{"compound": "ordered AlAs0.5Sb0.5", "space_group": "#115", "method": "SCAN", "directionally averaged hole effective mass (harmonic mean) [m_e]": 0.212}
{"compound": "hcp titanium", "system": "biaxial ε_∥ = +2.4%, (0001) plane", "method": "DFT-LDA", "average DOS within approximately ±0.2 eV of the Fermi level [states/eV per atom]": 1.083, "strain energy [meV atom⁻¹]": 12.16, "average in-plane stress (tensile positive) [GPa]": 4.828}
{"compound": "LuYO3", "space_group": "#156", "method": "GGA-PBEsol", "remark": "doubtful", "directionally averaged hole effective mass (harmonic mean) [m_e]": 0.800}
{"compound": "Ge2BiSb3Te8", "space_group": "#21", "method": "PET-MAD-S 1.6 (machine-learned potential)", "lowest zone-center optical phonon frequency (negative if imaginary) [cm-1]": -120.7}
{"compound": "MgScGaC2", "space_group": "#115", "method": "GGA-PBE", "lowest zone-center optical phonon frequency (negative if imaginary) [cm-1]": -89.07}
{"compound": "Pb2ZrHfSe6", "space_group": "Cm", "method": "GGA-PBEsol", "cell volume per atom [Å^3/atom]": 31.1}
{"compound": "NaCl-type gallium phosphide", "method": "DFT-LDA", "cell volume per atom [Å^3/atom]": 16.2, "measured": "GaP (F-43m): volume 20.24 Å³/atom (diffraction)"}
{"compound": "MgCdZnO3", "space_group": "#8", "system": "biaxial ε_∥ = +1%, (001) plane", "method": "r²SCAN", "cell volume per atom [Å^3/atom]": 13.4}
{"compound": "WNbO4", "space_group": "Cmmm", "method": "GGA-PBE", "average DOS within approximately ±0.2 eV of the Fermi level [states/eV per atom]": 0.477}
{"compound": "S (sulfur)", "space_group": "#154", "system": "at 1.5 GPa", "method": "revPBE+D3", "cell volume per atom [Å^3/atom]": 21.7, "measured": "S (Fddd) at ambient pressure: volume 25.32 Å³/atom (diffraction)"}
{"compound": "Li2NbOsO6", "space_group": "R-3", "method": "MACE-MPA-0 (machine-learned potential)", "incompressibility [GPa]": 129}
{"compound": "Nb3Sn", "space_group": "Pm-3m", "system": "-0.5% biaxial strain in the (111) plane", "method": "GGA-PBEsol", "average DOS within approximately ±0.2 eV of the Fermi level [states/eV per atom]": 1.020}
{"compound": "TiTaVSi6", "space_group": "#3", "system": "biaxial ε_∥ = -3%, (001) plane", "method": "SCAN", "average DOS within approximately ±0.2 eV of the Fermi level [states/eV per atom]": 0.247, "strain energy [meV atom⁻¹]": 38.03, "average in-plane stress (tensile positive) [GPa]": -15.31}
{"compound": "BiFeO3 (bismuth ferrite)", "space_group": "#161", "method": "HSEsol", "maximum atom-resolved spin moment [μB]": 3.964, "measured": "ordered moment 3.8 μB (for Fe, approximate)"}
{"compound": "Mn2Re2O7", "space_group": "#141", "method": "PBE+U", "maximum atom-resolved spin moment [μB]": 4.640}
{"compound": "CrTaN2", "space_group": "#166", "method": "r²SCAN", "average DOS within approximately ±0.2 eV of the Fermi level [states/eV per atom]": 0.487, "Fermi velocity averaged over the Fermi surface [10⁵ m/s]": 4.961, "spin polarization near the Fermi level [%]": 17.64, "maximum atom-resolved spin moment [μB]": 2.045}
{"compound": "γ-silicon nitride", "system": "biaxial ε_∥ = -0.5%, (001) plane", "method": "GGA-PBE", "remark": "without LO-TO splitting", "maximum zone-center phonon frequency (no LO-TO splitting) [cm-1]": 944, "measured": "unstrained Si3N4 (P63/m): highest zone-centre phonon 1047 cm⁻¹ (Raman)"}
{"compound": "TiPtSe2Te2", "space_group": "#164", "system": "at 4 GPa", "method": "rev-vdW-DF2", "a-axis lattice constant [Å]": 3.759, "c lattice constant [Å]": 10.97, "mass density [g cm⁻³]": 8.120, "average nearest-neighbor distance [Å]": 2.625, "shortest bond length from Te to its first coordination sphere [Å]": 2.649, "maximum first-shell bond length around tellurium [Å]": 2.649}
{"compound": "Fe4PtNi3", "space_group": "#123", "system": "+4.5% shear deformation between [001] and [110]", "method": "GGA-PBEsol", "average DOS within approximately ±0.2 eV of the Fermi level [states/eV per atom]": 0.661, "spin polarization near the Fermi level [%]": -34.86, "maximum atom-resolved spin moment [μB]": 2.631, "strain energy [meV atom⁻¹]": 9.824, "shear component of the stress tensor [GPa]": 6.086}
{"compound": "NbV", "space_group": "#221", "system": "in the NbW lattice", "method": "rSCAN", "average DOS within approximately ±0.2 eV of the Fermi level [states/eV per atom]": 1.275, "Fermi velocity averaged over the Fermi surface [10⁵ m/s]": 4.310, "spin polarization near the Fermi level [%]": -44.06}
{"compound": "LiCuS", "space_group": "#194", "system": "biaxial ε_∥ = +1%, (0001) plane", "method": "PET-OMat-S+D3(BJ) (machine-learned potential)", "cell volume per atom [Å^3/atom]": 13.7}
{"compound": "ScGaB2N4", "space_group": "#111", "system": "+1.6% uniaxial strain parallel to [110]", "method": "GGA-PBE", "average electron effective mass [m_e]": 1.00}
{"compound": "CdZn3S2Te2", "space_group": "Cmm2", "system": "-2% biaxial strain in the (010) plane", "method": "GGA-PBEsol", "calculated smallest direct gap [eV]": 0.570}
{"compound": "MgZnGaAl3O8", "space_group": "#160", "system": "biaxial ε_∥ = +0.8%, (0001) plane", "method": "HSE06@PBE", "calculated band-gap energy [eV]": 5.70}